DD-PBE0 run on rhombohedral B2PAs (space group #160), (10-10) biaxial strain, ε = -2.4% finished: calculated E_gap = 1.33 eV
optB88-vdW run on AlGa3Te3Se (space group Cm), -1% biaxial strain in the (001) plane finished: calculated E_gap = 0.96 eV
HSE12 run on monoclinic PdTeO3 (space group #11) finished: calculated E_gap = 2.53 eV
r2SCAN+D3(BJ) run on rhombohedral Mg2Cd3Se3Te2 (space group #160), (10-10) biaxial strain, ε = -4.5% finished: calculated E_gap = 0.62 eV
hybrid DFT (HSE06) run on MgBr2 (space group I-42d) finished: calculated E_gap = 5.52 eV [observed: MgBr2 (P-3m1): band gap = 8.2 eV]
r2SCAN+D3(BJ) run on rhombohedral AsCl3 (space group #148), P = 3 GPa finished: calculated E_gap = 3.64 eV
DD-r2SCANH run on C6H6F8O6 (space group C2/c) finished: calculated E_gap = 9.90 eV
GW (G0W0 from r2SCAN) run on SnO2 (space group I4/m) finished: calculated E_gap = 3.85 eV [observed: SnO2 (tetragonal): band gap = 3.6 eV (bulk value)]
BEEF-vdW run on Co3Si (space group P63/mmc), +2% uniaxial strain along [0001] finished: calculated E_gap = 0.00 eV [observed: unstrained Co3Si (phase not stated): band gap = 0 eV (metallic, no gap)]
HSE06+D3 run on C4H10 (space group P21/c), -3.6% biaxial strain in the (001) plane finished: calculated E_gap = 8.49 eV
B3LYP run on rhombohedral CuScO2 finished: calculated E_gap = 4.05 eV [observed: optical gap = 3.88 eV (3-layer polytype, powder, UV-vis absorption spectra)]
hybrid DFT (HSE06) run on monoclinic MgAg2TeSe4 (space group #10) finished: calculated E_gap = 0.00 eV
HISS run on orthorhombic Mg5Zn (space group #38) finished: calculated E_gap = 0.00 eV
BEEF-vdW run on cubic Ti2MoNi (space group #225) finished: calculated E_gap = 0.00 eV
RS-DDH run on chalcopyrite CdSiP2, (001) biaxial strain, ε = +1.5% finished: calculated E_gap = 1.80 eV [observed: unstrained CdSiP2 (chalcopyrite, I-42d): band gap = 2.1 eV (77 K, pseudodirect)]
mBEEF run on Cd3Hg4STe6 (space group R3m) finished: calculated E_gap = 0.00 eV